First-principles data

compound  space group  case  functional  remark  result  experimental value
CS2  P42/mnm  at 1 GPa  rVV10  -  volume 23 Å³/atom  -
BaMg2P2O8  P-3  -3% biaxial strain in the (0001) plane  PBEsol  doubtful  hole mass (harmonic mean over directions) 4.396 m_e  -
TiNbMoAl2  P-1, #2  uniaxial strain ∥ [001]: +2%  r2SCAN  -  volume 16 Å³/atom  -
BaIrSiO6  P312, #149  [0001]–[11-20] shear strain: +2.25%  rev-vdW-DF2  -  net moment 0.2 μB/atom  -
PtWSe4  C2/m, #12  -  r2SCAN+rVV10  -  volume 23 Å³/atom  -
Hf3PtSe8  P1, #1  (001) biaxial strain, ε_∥ = -3%, ε_⊥ = 0  SevenNet-l3i5+D3(BJ) (machine-learned potential)  -  energy relative to the unstrained cell 14.40 meV/atom; mean in-plane stress, positive in tension -3.737 GPa  -
PbHg2ZnTe4  R3m, #160  -  r2SCAN  -  lattice constant a 4.301 Å; lattice constant c 42.78 Å; density 8.605 g/cm³; mean distance to the nearest neighbour 3.004 Å  -
C12H6Se6  C2/c, #15  -  B3LYP  -  calculated band gap 2.1 eV  -
Ca2Ni6Cu3Ag  Imm2, #44  uniaxial strain ∥ [001]: +0.75%  r2SCAN  -  longest distance from Ca to its first shell of neighbours 3.285 Å; mean transverse strain -0.205 %  -
Pb3P4  P-43m  -  PBEsol+D3  doubtful: this method may have relaxed the cell to another structure than the given one  volume 24 Å³/atom  -
SrCuCrS3  P21/m  spins parallel  r2SCAN  -  net moment 0.5 μB/atom  -
RuCo2CuAl4  I4/mmm, #139  +0.75% equibiaxial strain in (001)  r2SCAN  -  volume 12 Å³/atom  -
anti-NiAs-type NbN  -  uniaxial strain ∥ [11-20]: +1.5%  PBEsol  -  volume 11 Å³/atom  unstrained NbN (P63/mmc): volume 10.55 Å³/atom (diffraction)
Co2Cu3NiAl6  Pm, #6  uniaxial strain ∥ [001]: +3%  r2SCAN  -  longest distance from Co to its first shell of neighbours 2.525 Å; mean transverse strain -0.652 %  -
RuGa2  P4/mmm  -  SCAN  -  density of states within about 0.2 eV of the Fermi level 0.456 states/eV per atom; mean Fermi velocity 4.780 10⁵ m/s  -
ScTi3Bi2P2  P-6m2, #187  P3m1 atomic arrangement with 28% mixed pairs  PET-OMAD-S (machine-learned potential)  -  volume 19 Å³/atom  -
Zr4SiCdC2  P-6m2  -  r2SCAN  -  volume 17 Å³/atom  -
Hg2Mg2SeTe3  P3m1, #156  -  r2SCAN  -  energy of formation -0.6 eV/atom  -
B2 IrAl  Pm-3m, #221  +0.75% equibiaxial strain in (111)  optB88-vdW  -  volume 14 Å³/atom  -
MgTaRuPt  F-43m, #216  -  r2SCAN  -  density of states within about 0.2 eV of the Fermi level 0.744 states/eV per atom; mean Fermi velocity 3.468 10⁵ m/s  -
Mo2Mn  I4/mmm, #139  -  r2SCAN  not the ground state  density 9.169 g/cm³; mean distance to the nearest neighbour 2.672 Å; lattice constant a 3.129 Å; lattice constant c 9.135 Å; mean distance from the Mo site to its 14 nearest neighbours 2.861 Å  -
Ni2Cu4SnSb7  Pm, #6  -  AM05  doubtful: it includes the strain energy of another functional's geometry  energy of formation 0.1 eV/atom  -
Ga2B3N3P2  I-4m2, #119  P = 3 GPa  PBEsol  doubtful  density of states within about 0.2 eV of the Fermi level 0.251 states/eV per atom  -
Mo3Rh  Pm-3n  -  vdW-DF3-opt1  -  density of states within about 0.2 eV of the Fermi level 1.365 states/eV per atom  -